Calculated properties

crystal & space group & case & functional & remark & result & expt. \\
\hline
AgSbSe2 & P4/mmm & +1.5% uniaxial strain along [110] & DFT (r2SCAN) & - & density of states within about 0.2 eV of the Fermi level 0.273 states/eV per atom; mean Fermi velocity 4.034 10⁵ m/s; energy relative to the unstrained cell 1.611 meV/atom; uniaxial stress, positive in tension 1.402 GPa & - \\
MnNiO2 & I41/amd & - & DFT-PBE & - & net moment 1.54 μB/atom & - \\
TaNbCo6 & P4/mmm & - & PET-OMat-S (machine-learned potential) & - & volume 12.1 Å³/atom & - \\
wurtzite aluminium antimonide & - & lattice parameters set to GaSb values & PBE0 & - & theoretical band gap 2.29 eV & unstrained AlSb (zincblende, F-43m): band gap = 1.62 eV \\
rhombohedral GeSi$_4$C$_5$ & R3m, #160 & - & DFT-PBE & - & theoretical band gap 1.92 eV & - \\
rhombohedral Ag$_3$Cu$_2$NiSn$_2$ & R3m, #160 & P = 8 GPa & DFT (LDA) & - & density of states within about 0.2 eV of the Fermi level 0.337 states/eV per atom & - \\
NaBiTi2O6 & C2/m & +2% biaxial strain in the (100) plane & DFT-PBE & - & energy relative to the unstrained cell 5.130 meV/atom; mean in-plane stress, positive in tension 2.758 GPa & - \\
monoclinic ZrTiS$_2$Se$_2$ & Pm, #6 & +2.4% biaxial strain parallel to (100) & DFT (LDA) & doubtful & density of states within about 0.2 eV of the Fermi level 0.115 states/eV per atom & - \\
rock-salt ScN & Fm-3m & - & BLYP & - & volume 11.8 Å³/atom & volume = 10.94 Å³/atom (diffraction) \\
trigonal CaMg$_2$Bi$_2$ & P-3m1, #164 & - & GW (G0W0@PBEsol) & - & theoretical smallest direct gap 1.030 eV & - \\
trigonal TaMoN$_2$ & P-3m1, #164 & - & DFT-PBE & - & volume 10.5 Å³/atom & - \\
HfS3 & - & sheet, +0.8% biaxial strain in its plane & DFT (r2SCAN) & - & ionization energy 6.25 eV & - \\
orthorhombic Tb$_3$IrNi$_2$Ga$_8$ & Immm, #71 & - & DFT-PBE & - & energy of formation -0.62 eV/atom & - \\
orthorhombic CuBiO$_2$ & Immm, #71 & -1.5% biaxial strain parallel to (010) & DFT (r2SCAN) & - & theoretical smallest direct gap 0.916 eV & - \\
hexagonal Ba$_3$SeTe$_2$ & P-6m2, #187 & P-6m2 ordering, 19% unlike pairs & PET-OMat-S (machine-learned potential) & - & volume 42.2 Å³/atom & - \\
tetragonal CdCoO$_2$ & P-4m2, #115 & - & DFT-PBEsol & not the ground state & density of states within about 0.2 eV of the Fermi level 0.501 states/eV per atom; mean Fermi velocity 1.650 10⁵ m/s; spin polarisation near the Fermi level -90.48 %; shear modulus (Hill average) 16.53 GPa; Young's modulus (Hill average) 47.51 GPa; elastic constant C11 179.0 GPa & - \\